Simulation summary

- RuCS (Pmn21), -1.2% biaxial strain in the (100) plane: DFT (PBE) average volume per atom 11.7 Å^3/atom
- OsPbPAs (P3m1): PET-OMAD-S (machine-learned potential) average volume per atom 23.7 Å^3/atom
- tin silicide (SnSi2) (I4/mmm): PET-OMat-S (machine-learned potential) average volume per atom 19.8 Å^3/atom
- MnP-type iron monophosphide (Pnma): PET-OMat-S (machine-learned potential) average volume per atom 11.3 Å^3/atom [lab value: volume 11.80 Å³/atom (diffraction)]
- Co-Au-Cd-Zn compound CoAu2CdZn4 (R-3m): PET-OMat-S (machine-learned potential) average volume per atom 15.7 Å^3/atom
- ordered AgGaS0.5Se1.5 (P3m1): PBE+D3(BJ) average volume per atom 24.7 Å^3/atom
- VHfCSi (R3m), at 20 GPa: DFT (PBEsol) average volume per atom 12.2 Å^3/atom
- LaHg2 (P6/mmm), -1% biaxial strain in the (0001) plane: PET-OMat-S (machine-learned potential) average volume per atom 26.9 Å^3/atom [lab value: unstrained LaHg2 (P6/mmm): volume 25.83 Å³/atom (diffraction)]
- Co3Ta3Ge2Si (P-6): SevenNet-l3i5 (machine-learned potential) average volume per atom 14.0 Å^3/atom
- orthorhombic iron disulfide, -0.8% uniaxial strain along [001]: PET-OMat-S (machine-learned potential) average volume per atom 13.5 Å^3/atom [lab value: unstrained FeS2 (Pnnm): volume 13.61 Å³/atom (diffraction)]
- strontium manganese phosphide (Sr2Mn3P4) (Ibam): DFT (PBE) average volume per atom 18.8 Å^3/atom
- HfSn2GeN4 (Cm), +1.5% uniaxial strain along [100]: DFT (PBE) average volume per atom 15.9 Å^3/atom
- titanium niobium germanide (Ti2NbGe6) (C222), -1% biaxial strain in the (010) plane: r2SCAN meta-GGA average volume per atom 15.6 Å^3/atom
- GeSi4C5 (Cm), +3% uniaxial strain along [010]: PET-OMAD-S (machine-learned potential) average volume per atom 10.8 Å^3/atom
- calcium zinc nitride (Ca2ZnN2) (I4/mmm): DFT (PBEsol) average volume per atom 15.7 Å^3/atom [lab value: volume 16.26 Å³/atom (diffraction)]
- MgCaPI (R3m): MACE-MPA-0+D3(BJ) (machine-learned potential) average volume per atom 25.7 Å^3/atom
- Ba2ZnOsO6 (Fm-3m): DFT (PBE) average volume per atom 13.7 Å^3/atom
- iridium (Ir): DFT-LDA average volume per atom 13.9 Å^3/atom [lab value: volume 14.15 Å³/atom (diffraction)]
- ordered GaHf0.5Zr0.5P2F (Imm2), at 4 GPa: r2SCAN meta-GGA average volume per atom 18.3 Å^3/atom
- 1T-rhodium ditelluride (P-3m1): vdW-DF (remark: doubtful: it relaxed to a cell whose proportions differ from the given one's by over 8%) average volume per atom 27.1 Å^3/atom [lab value: RhTe2 (Pa-3): volume 22.27 Å³/atom (diffraction)]
- rhombohedral chromium tribromide, -1.5% uniaxial strain along [1-100]: rev-vdW-DF2 average volume per atom 26.0 Å^3/atom [lab value: unstrained CrBr3 (R-3): volume 25.74 Å³/atom (diffraction)]
- ordered HgSe0.5Te0.5 (Amm2): DFT (PBE) (remark: doubtful) average volume per atom 29.0 Å^3/atom
- ordered InP0.25As0.25Sb0.5 (P3m1): RPBE average volume per atom 33.3 Å^3/atom
- ordered Mg1.5Zn0.5SiO4 (R-3m), +0.8% biaxial strain in the (0001) plane: rigid-ion Morse (force field) average volume per atom 9.7 Å^3/atom